formula, space group, system, theory, remark, result, experiment
In4Cu2SbPS4, C222, -, r2SCAN, without LO-TO splitting, highest Γ-point phonon frequency 317 cm-1, -
intermetallic ScGa2, P6/mmm, -, HSE06, -, computed E_gap 0.00 eV, -
palladium lead fluoride (PdPbF6), R-3, biaxially strained by -1% in the (0001) plane, r2SCAN, -, static dielectric constant κ 10.3, -
scandium gallium copper oxide (Sc2GaCu3O6), C2/m, -, PBEsol, doubtful: it relaxed to a cell whose proportions differ from the given one's by over 8%, K0 152 GPa, -
KO2Cl, Cmcm, -, r2SCAN, -, a-axis length 6.148 angstrom; lattice parameter b 6.331 angstrom; c-axis length 7.338 angstrom; crystallographic density Dx 2.478 g cm⁻³; ⟨dNN⟩ 1.881 angstrom, "a = 6.145, b = 6.38, c = 7.375 Å (293 K, diffraction, on the paper's own axes)"
intermetallic NiPt, Pm-3m, in the NiAl lattice, PBEsol, -, magnetic moment per atom 0.00 μB/atom, "unstrained NiPt (disordered, Fm-3m): saturation moment per atom = 0.25 μB (disordered, vibrating sample magnetometer)"
Si3C, P3m1, at a pressure of 12 GPa, SOGGA, -, volume 12.3 Å³ per atom, -
corundum-type In2S3, -, applied [0001]–[1-100] shear of +4.5%, PET-OMAD-S (machine-learned potential), -, E(ε) − E(0) 2.780 meV per atom; shear stress component 0.908 GPa, -
RuAgCu2, Pmm2, -, PBEsol, -, formation energy from the elements 0.36 eV per atom, -
lithium tin oxide (Li2SnO3), Cmmm, -, PBEsol, -, GH 40.46 GPa; isotropic Young's modulus in the Voigt–Reuss–Hill (VRH) scheme 109.0 GPa; νH 0.347; isotropic aggregate VP 6.003 km/s; S-wave velocity of the polycrystalline material 2.902 km/s, -
Ti3Si4C7, R3m, -, SevenNet-0 (machine-learned potential), -, GH 51.88 GPa; isotropic Young's modulus in the Voigt–Reuss–Hill (VRH) scheme 143.2 GPa; elastic stiffness c11 311.2 GPa; elastic stiffness c12 150.6 GPa; elastic stiffness c13 130.2 GPa; elastic stiffness c33 339.6 GPa, -
intermetallic TiCuAl2, Fm-3m, -, PET-OMat-S (machine-learned potential), -, formation energy from the elements -0.14 eV per atom, -
Ga3AsS2, Immm, -, PBEsol, without LO-TO splitting, highest Γ-point phonon frequency 237 cm-1, -
WNi3, Pm-3m, -, r²SCAN+SOC, -, magnetic moment per atom 0.46 μB/atom, -
Ge3C, P3m1, -1.6% biaxial strain in the (10-10) plane, PBEsol, -, "density of states within about 0.2 eV of the Fermi energy 0.212 states/eV per atom; mean carrier speed at the Fermi energy 4.438 10⁵ m/s; Drude plasma energy ħω_p averaged over directions 3.293 eV; product of resistivity and electron mean free path, averaged over directions 27.77 10⁻¹⁶ Ω m²; E(ε) − E(0) 5.462 meV per atom; average in-plane stress (tensile positive) -3.280 GPa", -
intermetallic LiNbIrTl, F-43m, -, HSEsol, -, computed E_gap 1.32 eV, -
scandium tantalum niobium oxide (Sc6TaNbO2), Fm-3m, -, r²SCAN+rVV10, -, formation energy from the elements -1.17 eV per atom, -
Mg2CdZn2Te5, R3m, -, PBEsol, without LO-TO splitting, highest Γ-point phonon frequency 283 cm-1, -
intermetallic V2Fe, P-3m1, at a pressure of 5 GPa, PBEsol, -, frequency of the lowest Γ-point optical mode (negative values denote imaginary frequencies) 247.6 cm-1, -
intermetallic Nb2FePtSn2, I-42d, -, PBEsol, doubtful, static dielectric constant κ 39.2, -
intermetallic Ni8Sn, I4/mmm, -, PET-OMat-S (machine-learned potential), without LO-TO splitting, highest Γ-point phonon frequency 266 cm-1, -
intermetallic Ti3MoCo2, Fmm2, -, PET-OMat-S (machine-learned potential), -, frequency of the lowest Γ-point optical mode (negative values denote imaginary frequencies) 114.9 cm-1, -
rubidium cadmium iridium chloride (RbCdIrCl6), P312, -, TM, doubtful, hole eff. mass (directional harmonic avg.) 2.924 m_0, -
CdMgSSe, R3m, "+1.5% biaxial strain in the (0001) plane, other dimensions held", MS-PBEl, -, computed Eg^dir 1.592 eV, -
AlGa2BAs4, R3m, -, LDA, -, volume 20.3 Å³ per atom, -
copper mercury lead telluride (Cu2HgPbTe4), I-42m, -, PET-OMAD-S (machine-learned potential), without LO-TO splitting, highest Γ-point phonon frequency 181 cm-1, -
TbOF, P4/nmm, in the ErOF lattice, HLE17, -, magnetic moment per atom 2.00 μB/atom, -
lanthanum copper tin sulfide (LaCuSnS3), P21/m, biaxially strained by -1% in the (001) plane, HSE06, -, computed Eg^dir 2.196 eV, -
Cu2HgIn2Se5, Cm, -, r2SCAN, -, formation energy from the elements -0.49 eV per atom, -
V4RhAu3, I4/mmm, -, r2SCAN, "doubtful: the cells may be in different spin or electronic states, so their differences needn't come from the stated change", density of states within about 0.2 eV of the Fermi energy 0.881 states/eV per atom, -
15R-SiC, -, "uniaxially strained by +1.6% along [11-20], zero transverse strain", r2SCAN, -, frequency of the lowest Γ-point optical mode (negative values denote imaginary frequencies) 169.3 cm-1, -
intermetallic MgZrCo4, F-43m, -, HSE06, -, density of states within about 0.2 eV of the Fermi energy 0.338 states/eV per atom; spin polarisation of the electronic states near the Fermi level 6.91 %; maximum local spin moment 1.962 μB, -